First-principles data

Al3 Ni1 Ta2 (space group No. 166), substitutional lead impurity at the aluminum site, substitution level 1/12 by DFT-r2SCAN → a 5.128 Å, lattice parameter c 11.83 Å, average distance from the impurity site to the 6 nearest atoms 2.632 Å, relative change in volume per atom 2.630 %
Ni6CuAl5 (space group C2/m), Ga substituting for Ni (next to 7 Al, 1 Cu and 6 Ni), 1 in 12 by DFT-r2SCAN → a 7.065 Å, lattice parameter b 12.13 Å, lattice parameter c 4.049 Å, average distance from the impurity site to the 14 nearest atoms 2.692 Å, relative change in volume per atom 2.293 %
ordered YSc1.5In1.5N4 (space group No. 12), substitutional lutetium impurity at the yttrium site, substitution level 1/4 by DFT-r2SCAN → a 10.35 Å, lattice parameter b 4.670 Å, lattice parameter c 9.354 Å, average distance from the impurity site to the 6 nearest atoms 2.319 Å, relative change in volume per atom -0.691 %
Ba2LaFeO6 (space group Fm-3m), Zr substituting for La, 1 in 4 by DFT-r2SCAN → a 8.337 Å, average distance from the impurity site to the 6 nearest atoms 2.108 Å
Au1 Cu1 Sn2 (space group No. 156), substitutional arsenic impurity at the tin site (site 4 of 8), substitution level 1/24 by DFT-r2SCAN → a 4.242 Å, lattice parameter c 21.13 Å, average distance from the impurity site to the 6 nearest atoms 2.718 Å, relative change in volume per atom -0.518 %
Ru1 Sn2 Y1 (space group No. 63) by DFT-r2SCAN → a 4.338 Å, lattice parameter b 10.72 Å, lattice parameter c 7.455 Å, density ρ 8.187 g/cc, mean nearest-neighbor separation 2.796 Å, minimum atomic pair distance r_min 2.723 Å
Hf2Ni (space group I4/mcm) by DFT-r2SCAN → a 6.375 Å, lattice parameter c 5.234 Å; vs expt.: a = 6.405, c = 5.252 Å (diffraction)
Al2 Mg1 Se4 (space group No. 121) by DFT-PBEsol → a 5.432 Å, lattice parameter c 11.73 Å
N1 Ti1 Zr1 (space group No. 59), substitutional hafnium impurity at the zirconium site, 25% Hf-doped by DFT-r2SCAN → a 3.177 Å, lattice parameter b 4.106 Å, lattice parameter c 6.598 Å, average distance from the impurity site to the 2 nearest atoms 2.213 Å, relative change in volume per atom -0.738 %
In4NP2As (space group Amm2) by DFT-r2SCAN → a 4.044 Å, lattice parameter b 8.147 Å, lattice parameter c 11.46 Å
InAl4P3Sb2 (space group R3m), Sn substituting for In, 1 in 4 by DFT-r2SCAN → a 4.136 Å, lattice parameter c 50.64 Å, average distance from the impurity site to the 4 nearest atoms 2.651 Å, relative change in volume per atom 0.271 %
Ga2 Mg5 (space group No. 15), substitutional zinc impurity at the gallium site, substitution level 1/8 by DFT-PBEsol → a 9.148 Å, lattice parameter b 13.55 Å, lattice parameter c 5.973 Å, average distance from the impurity site to the 10 nearest atoms 2.888 Å, relative change in volume per atom -0.222 %
Co2 Ni1 Pt1 (space group No. 139) by DFT-r2SCAN → a 3.592 Å, lattice parameter c 7.464 Å
Cu4 Ga1 Te5 (space group No. 8) by DFT-r2SCAN → a 7.246 Å, lattice parameter b 4.183 Å, lattice parameter c 17.25 Å
Cs2AuH5 (space group I4mm) by DFT-r2SCAN → a 6.275 Å, lattice parameter c 9.398 Å
Br1 O1 Sc1 (space group No. 59) by r²SCAN+D3(BJ) → a 3.546 Å, lattice parameter b 3.937 Å, lattice parameter c 8.671 Å, density ρ 3.865 g/cc, mean nearest-neighbor separation 2.265 Å, mean interlayer d-spacing 8.671 Å; vs expt.: a = 3.551, b = 3.954, c = 8.7 Å (on the paper's own axes)